With r2SCAN, we obtain for K substituting for Cs in tetragonal CsO2 in I4/mmm (1 in 8) a unit-cell parameter a of 4.316 Å, a unit-cell parameter c of 7.170 Å, a mean distance between the dopant and its 10 nearest neighbours of 2.923 Å and a lattice volume change on a per-atom basis of -3.590 %.
With r2SCAN, we obtain for Zr substituting for U in USi3 in Pm-3m (1 in 8) a unit-cell parameter a of 4.001 Å, a mean distance between the dopant and its 12 nearest neighbours of 2.813 Å and a lattice volume change on a per-atom basis of -0.529 %.
Calculations on HfZrAg in I4mm with r2SCAN yield a unit-cell parameter a of 3.237 Å and a unit-cell parameter c of 11.96 Å.
Calculations on Zn2InPN4 in Pmn2_1 with r2SCAN yield a unit-cell parameter a of 6.389 Å, a unit-cell edge length b of 5.513 Å and a unit-cell parameter c of 5.226 Å.
Calculations on Ga substituting for Si (site 4 of 6) in Si2CGe in Cm (5.56% Ga) with r2SCAN yield a unit-cell parameter a of 12.93 Å, a unit-cell edge length b of 3.435 Å, a unit-cell parameter c of 8.530 Å, a mean distance between the dopant and its 2 nearest neighbours of 2.119 Å and a lattice volume change on a per-atom basis of 0.213 %.
With r2SCAN, we obtain for Ba2BiTaO6 in C2/m a unit-cell parameter a of 10.46 Å, a unit-cell edge length b of 6.045 Å and a unit-cell parameter c of 6.110 Å.
With r2SCAN, we obtain for S substituting for Sb in Ba2HgSbBi in Cmc21 (1 in 6) a unit-cell parameter a of 4.969 Å, a unit-cell edge length b of 18.88 Å, a unit-cell parameter c of 8.262 Å, a mean distance between the dopant and its 2 nearest neighbours of 3.280 Å and a lattice volume change on a per-atom basis of -1.085 %.
With r2SCAN, we obtain for Cl incorporated on the S sublattice (Cl_S) (site 3 of 3) in MgLa3AlS7 in P6_3 (1 in 14) a unit-cell parameter a of 10.37 Å, a unit-cell parameter c of 5.980 Å, an average distance from the dopant site to its nearest neighbor of 2.323 Å and a lattice volume change on a per-atom basis of -0.120 %.
With r2SCAN, we obtain for Mg4Rh2PtAu in R-3m a unit-cell parameter a of 4.425 Å and a unit-cell parameter c of 21.68 Å.
Calculations on Cd incorporated on the Ta sublattice (Cd_Ta) in TaB in Cmcm (1 in 14) with r2SCAN yield a unit-cell parameter a of 3.306 Å, a unit-cell edge length b of 8.736 Å, a unit-cell parameter c of 3.150 Å, a mean distance between the dopant and its 7 nearest neighbours of 2.533 Å and a lattice volume change on a per-atom basis of 1.009 %.
Calculations on Pd incorporated on the Ag sublattice (Pd_Ag) in La2AgCu3 in Fmmm (1 in 6) with r2SCAN yield a unit-cell parameter a of 7.759 Å, a unit-cell edge length b of 8.801 Å, a unit-cell parameter c of 15.25 Å, a mean distance between the dopant and its 3 nearest neighbours of 2.606 Å and a lattice volume change on a per-atom basis of -0.523 %.
With PBEsol, we obtain for Ta substituting for V (site 2 of 2) in NbV4B6 in Cmmm (1 in 16) a unit-cell parameter a of 3.007 Å, a unit-cell edge length b of 21.39 Å, a unit-cell parameter c of 3.102 Å, a mean distance between the dopant and its 7 nearest neighbours of 2.318 Å and a lattice volume change on a per-atom basis of 1.229 %.
With r2SCAN, we obtain for Mg substituting for Li (site 2 of 2) in hexagonal LiO in P63/mmc (1 in 16) a unit-cell parameter a of 3.110 Å, a unit-cell parameter c of 7.810 Å, a mean distance between the dopant and its 6 nearest neighbours of 2.003 Å and a lattice volume change on a per-atom basis of 2.685 %.
With r2SCAN, we obtain for ordered NbAs0.5P0.5 in C2 a unit-cell parameter a of 10.74 Å, a unit-cell edge length b of 11.61 Å and a unit-cell parameter c of 4.809 Å.
With PBEsol, we obtain for Ni2TlSe2 in I4/mmm a unit-cell parameter a of 3.801 Å, a unit-cell parameter c of 13.16 Å, a mass per unit volume of 8.383 g/cm³, an average nearest-neighbor distance of 2.533 Å and a shortest interatomic distance of 2.340 Å. Measurements on it find a = 3.888, c = 13.413 Å (diffraction).
With r2SCAN, we obtain for Ga incorporated on the Al sublattice (Ga_Al) (6-fold site) in Cu2Al3 in P-3m1 (1 in 18) a unit-cell parameter a of 4.099 Å, a unit-cell parameter c of 5.000 Å, a mean distance between the dopant and its 6 nearest neighbours of 2.500 Å and a lattice volume change on a per-atom basis of 0.097 %.